* MnTaSe3 (P21/m): r2SCAN+rVV10 (remark: doubtful: it relaxed to a cell whose proportions differ from the given one's by over 8%) mean density of states in a window of roughly ±0.2 eV centred on E_F 0.489 states/eV per atom, highest spin magnetic moment among all atomic sites 4.187 μ_B
* Mn4Ni5 (I4/mmm): hybrid DFT (HSE06) (remark: not the ground state) mean density of states in a window of roughly ±0.2 eV centred on E_F 0.412 states/eV per atom, spin polarization near the Fermi level -45.88 %, highest spin magnetic moment among all atomic sites 3.844 μ_B
* UCo4In (F-43m): DFT-LDA total magnetic moment per atom 0.00 μB per atom
* hexagonal GaTe (P63/mmc), at 4 GPa: DFT-LDA mean density of states in a window of roughly ±0.2 eV centred on E_F 0.030 states/eV per atom
* Mo3Co3Cu (R3m): SevenNet-0 (machine-learned potential) G_Hill 23.43 GPa, Hill Young's modulus E_H 67.22 GPa, C11 249.6 GPa, C12 162.3 GPa, C13 126.5 GPa, C33 223.2 GPa
* CdScAlSe2Te2 (C2): PET-MAD-S 1.6 (machine-learned potential) lowest zone-center optical phonon frequency (negative if imaginary) 46.62 cm-1
* MoCrIr6 (P4/mmm), -3% [100] uniaxial strain: PBEsol+DMFT long-time d-shell moment in the paramagnet (maximum over sites) 1.610 μ_B, maximum instantaneous local moment of a d shell 2.516 μ_B, quasiparticle mass renormalization 2.016
* CdCu8 (I4/mmm): r2SCAN+SOC V/N 12.4 Å3/atom
* NbMoCu3Al3 (Pmm2), +2.4% uniaxial strain along [001]: DFT-LDA mean density of states in a window of roughly ±0.2 eV centred on E_F 0.591 states/eV per atom
* ZnBi2O6 (Pnnm): HSE06+BSE median energy of optical excitations 3.730 eV
* CoPd5Ni6 (Pmm2): MACE-MPA-0 (machine-learned potential) E_f 0.07 eV atom⁻¹
* Hf3CdHg2Ga6 (C2/m), pressurized to 3 GPa: DFT (r2SCAN) V/N 17.6 Å3/atom
* phosphorus(III) fluoride (Ama2), pressurized to 8 GPa: DFT-LDA theoretical bandgap 5.38 eV
* NaNCO (Cmcm), on the lattice of AgNCO: MS0 theoretical bandgap 5.32 eV
* Ti3MnPd4 (P4/mmm), (001)-plane biaxial strain: -1.6%: DFT (r2SCAN) theoretical bandgap 0.00 eV
* wurtzite ZnTe (P63mc), -1.5% biaxial strain in the (11-20) plane: HSEsol theoretical minimum direct energy gap 2.137 eV; vs observed: ZnTe (P63mc): band gap 2.3 eV (nanostructure, micro-photoluminescence of single nanowires at room temperature)
* Sn2Pb2GeSTe4 (Imm2), (001)-plane biaxial strain: +1%: GLLB-SC theoretical minimum direct energy gap 1.189 eV
* Hf2TaVSi4 (Pmm2): DFT (PBEsol) E_f -0.39 eV atom⁻¹
* zirconium(IV) telluride (I-42d): M06-HF theoretical minimum direct energy gap 6.121 eV
* BeMnS2 (I-42d), pressurized to 4.5 GPa: hybrid DFT (HSE06) theoretical minimum direct energy gap 3.792 eV, highest spin magnetic moment among all atomic sites 4.358 μ_B, median energy of optical excitations 8.372 eV
* BaZrN2 (P4/nmm), +3% uniaxial strain along [001]: TASK theoretical bandgap 1.97 eV; vs observed: unstrained BaZrN2 (P4/nmm): band gap 1.97 eV (polycrystal, optical absorption edge)
* Ir2GeSi (P4/nmm): hybrid DFT (HSE06) (remark: doubtful: it includes the strain energy of another functional's geometry) E_f -0.37 eV atom⁻¹
* C16H12N8Te2 (P-1): r2SCAN+D3(BJ) lowest zone-center optical phonon frequency (negative if imaginary) 40.50 cm-1
* TiWRu3Co3 (P-4m2): DFT (r2SCAN) mean density of states in a window of roughly ±0.2 eV centred on E_F 0.999 states/eV per atom
* Nd2MnIr4As3 (P-4m2): PBEsol+SOC total magnetic moment per atom 0.87 μB per atom
* Pb2Hg6Se4Te3S (Fmm2), same cell size and shape as Pb2Cd6Se4Te3S: DFT (r2SCAN) theoretical bandgap 0.53 eV
* SrTiV2O8 (P-3m1): DFT (r2SCAN) E_f -2.98 eV atom⁻¹
* ScPdLiAl (I-4m2): DFT (PBEsol) (remark: without LO-TO splitting) top zone-centre optical mode 401 cm-1
* cubic antiperovskite Ba3SnO: WC V/N 31.5 Å3/atom; vs observed: volume 32.34 Å³/atom (diffraction)
* NaRhSe2 (R-3m): DFT (PBEsol) theoretical minimum direct energy gap 0.689 eV
* HfPd9Si2 (P4/mmm): HISS V/N 14.6 Å3/atom
* Sc2SiSe (Cmcm): DFT (r2SCAN) E_f -1.38 eV atom⁻¹